Crystal & Space group & System & Theory & Remark & Cell volume per atom [A^3/atom] & experiment \\
\hline
orthorhombic SnPbSi2O8 & Cmm2, orthorhombic & - & GGA-PBEsol & - & 10.3 & - \\
BaAg2P2 & I4/mmm & - & MS1 & - & 21.3 & - \\
tetragonal MgZn4STe4 & I-4, tetragonal & - & GGA-PBEsol & - & 26.8 & - \\
L12 TiIr3 & Pm-3m & -2% biaxial strain in the (111) plane & HSE & - & 13.7 & unstrained TiIr3 (Pm-3m): volume = 14.36 Å³/atom (diffraction) \\
hexagonal CaNiAg4 intermetallic & P-6m2, hexagonal & - & BLYP & - & 21.1 & - \\
monoclinic barium gold antimonide (BaAu2Sb2) & P2_1/m, monoclinic & - & r²SCAN & - & 26.7 & - \\
rhombohedral calcium indium lead bromide (CaIn2PbBr6) & R3, rhombohedral & - & r²SCAN+SOC & - & 36.9 & - \\
K3GeSe3 & C2/m & -3.6% biaxial strain in the (010) plane & GGA-PBEsol & - & 29.5 & - \\
orthorhombic H5NBr2 & Imm2, orthorhombic & at 6 GPa & PET-OMAD-S+D3(BJ) (machine-learned potential) & - & 11.8 & - \\
trigonal calcium iron arsenide (CaFe2As2) & P-3m1, trigonal & - & MS-B86bl & not the ground state & 19.0 & - \\
orthorhombic Ca2Pt2Cd intermetallic & Immm, orthorhombic & - & HSE & - & 22.6 & - \\
orthorhombic Sc4PAs3 & Cmmm, orthorhombic & ε_[010] = -3%, uniaxial & PET-OMat-S (machine-learned potential) & - & 19.8 & - \\
L21 FeCo2In & - & - & r²SCAN+rVV10 & - & 13.0 & volume = 11.67 Å³/atom (diffraction) \\
wurtz-stannite Cu2ZnSiS4 & - & - & AM05 & - & 17.7 & volume = 18.26 Å³/atom (296 K, diffraction) \\
orthorhombic lutetium manganese nickel germanide (Lu2Mn3NiGe4) & C222, orthorhombic & - & r²SCAN & doubtful & 16.9 & - \\
orthorhombic barium zinc magnesium telluride (BaZnMgTe3) & Cmcm, orthorhombic & - & r²SCAN & - & 31.3 & - \\